1. VTi$_{2}$C$_{2}$Si (space group No. 187): hybrid DFT (HSE06) calculated bandgap 0.00 eV
2. Cs2Hg3Sn2S8 (space group P-1): hybrid DFT (HSE06) calculated bandgap 2.75 eV
3. CuTa$_{5}$ (space group No. 10): DFT (r2SCAN) calculated bandgap 0.00 eV
4. ilmenite-type NbNaO$_{3}$ (space group No. 148): PBEsol+DMFT calculated bandgap 5.21 eV [measured: NbNaO3 (Pbcm): optical gap = 3.5 eV (at an unstated temperature, by electron energy-loss spectroscopy, on a polycrystal)]
5. Al$_{3}$NiLa (space group No. 119): DFT-PBEsol calculated bandgap 0.00 eV
6. TaNbTi2C2 (space group P3m1): HSEsol calculated bandgap 0.00 eV
7. Pb2SiGe3 (space group Cm), at 2 GPa: hybrid DFT (HSE06) calculated bandgap 0.00 eV
8. TlBaSb (space group No. 36): hybrid DFT (HSE06) calculated bandgap 1.11 eV
9. AlInPAs (space group No. 156): hybrid DFT (HSE06) calculated bandgap 2.04 eV
10. TlSiP (space group No. 160): hybrid DFT (HSE06) calculated bandgap 0.41 eV
11. TbRu2B2 (space group I4/mmm, no. 139), fixed TbFe2B2 cell: PBEsol+SOC calculated bandgap 0.00 eV
12. HfW2MoSi4 (space group Pm): hybrid DFT (HSE06) calculated bandgap 0.00 eV
13. Ga$_{4}$N$_{2}$PAs (space group No. 160), at the lattice parameters of Al$_{4}$N$_{2}$PAs: DFT-PBEsol calculated bandgap 0.00 eV
14. orthorhombic GaLaO$_{3}$ (space group No. 62), applied [001]–[010] shear of +3%: r2SCAN+D4 calculated bandgap 4.43 eV [measured: unstrained GaLaO3 (orthorhombic perovskite, Pnma): band gap = 4.4 eV]
15. Ag$_{5}$Pd (space group No. 65), +2.4% (100) biaxial strain, out-of-plane dimension fixed: r2SCAN+D3(BJ)-ATM calculated bandgap 0.00 eV
16. InAuRhY (space group No. 47): hybrid DFT (HSE06) calculated bandgap 0.00 eV
17. CsBr (space group No. 194): DFT-PBEsol calculated bandgap 4.29 eV [measured: CsBr (CsCl type, Pm-3m): band gap = 7.3 eV (mostly low-temperature values)]
18. In2AlNP2 (space group I-4m2), on the lattice of In2AlNAs2: HISS calculated bandgap 1.03 eV
19. ZnCd$_{3}$Se$_{4}$ (space group No. 38), applied [010]–[100] shear of +2.4%: hybrid DFT (HSE06) calculated bandgap 1.54 eV
20. VZr$_{2}$B$_{4}$ (space group No. 71), +1.2% equibiaxial strain in (001): hybrid DFT (HSE06) calculated bandgap 0.00 eV
21. ZnLi$_{2}$Si (space group No. 216): DFT-PBEsol calculated bandgap 0.16 eV
22. galena (PbS), applied [110]–[001] shear of +1.5%: hybrid DFT (HSE06) calculated bandgap 0.69 eV [measured: unstrained PbS (Fm-3m): band gap = 0.41 eV (bulk)]
23. CdCu$_{2}$GeS$_{2}$Te$_{2}$ (space group No. 42), at the lattice parameters of Cu$_{2}$CdSnS$_{2}$Te$_{2}$: hybrid DFT (HSE06) calculated bandgap 0.60 eV
24. ZnSnSeO6 (space group P312): hybrid DFT (HSE06) calculated bandgap 2.87 eV